First-principles data

[r2SCAN meta-GGA] HfTiW4 [F-43m]: lattice constant a = 7.520 Å
[PBE+D3(BJ)] β-InSe: lattice constant a = 4.029 Å, lattice constant c = 16.89 Å [expt.: a = 4, c = 16.62 Å (powder, X-ray diffraction)]
[r2SCAN meta-GGA] InAl3AsSb3 [R3m], Se substituting for Sb (next to 1 Al and 3 In), 16.7% Se: lattice constant a = 4.328 Å, lattice constant c = 42.92 Å, mean distance from the doped site to its 4 nearest neighbours = 2.704 Å, change in volume per atom = -0.444 %
[DFT (PBEsol)] TiTaSi4 [C2], Al substituting for Si (site 1 of 4), 1 in 20: lattice constant a = 3.527 Å, lattice constant b = 13.50 Å, lattice constant c = 3.600 Å, mean distance from the doped site to its 6 nearest neighbours = 2.573 Å, change in volume per atom = 0.104 %
[r2SCAN meta-GGA] HfZrO4 [I41/a], Cu substituting for Zr (Cu(Zr)), on 1 of 4 sublattice sites: lattice constant a = 5.048 Å, lattice constant c = 10.38 Å, mean distance from the doped site to its 4 nearest neighbours = 1.947 Å, change in volume per atom = -1.044 %
[DFT (PBEsol)] LiMgN [P42/mmc]: lattice constant a = 3.488 Å, lattice constant c = 5.081 Å, density = 2.432 g/cm³, mean distance to the nearest neighbour = 2.157 Å, shortest distance between two atoms = 2.157 Å [expt.: LiMgN (antifluorite type): density = 2.41 g/cm³]
[DFT (PBEsol)] In3Ga2AsSb4 [R3m], Pb substituting for In (Pb(In)) (site 1 of 3), doped with 11.1% lead: lattice constant a = 4.461 Å, lattice constant c = 54.66 Å, mean distance from the doped site to its 4 nearest neighbours = 2.894 Å, change in volume per atom = 1.167 %
[DFT (PBE)] InAl3Sb4 [Pmm2]: lattice constant a = 4.482 Å, lattice constant b = 8.955 Å, lattice constant c = 6.309 Å
[DFT (PBE)] Heusler Ni2MnSn [Fm-3m]: lattice constant a = 6.050 Å, density = 8.728 g/cm³, mean distance to the nearest neighbour = 2.620 Å, shortest distance between two atoms = 2.620 Å [expt.: a = 6.05 Å (L2_1 Heusler)]
[r2SCAN meta-GGA] MoSiC2 [P63mc], P substituting for C (next to 3 Mo and 1 Si), 1 in 16: lattice constant a = 3.131 Å, lattice constant c = 11.27 Å, mean distance from the doped site to its 4 nearest neighbours = 2.372 Å, change in volume per atom = 2.800 %
[DFT (PBE)] SnSi2 [P-3m1], P substituting for Si (P(Si)) (next to 1 Si and 3 Sn), on 1 of 16 sublattice sites: lattice constant a = 4.160 Å, lattice constant c = 10.07 Å, mean distance from the doped site to its 4 nearest neighbours = 2.542 Å, change in volume per atom = -0.402 %
[r2SCAN meta-GGA] hexagonal CdS, Au substituting for Cd (Au(Cd)), on 1 of 18 sublattice sites: lattice constant a = 4.139 Å, lattice constant c = 6.768 Å, mean distance from the doped site to its 4 nearest neighbours = 2.522 Å, change in volume per atom = -0.783 %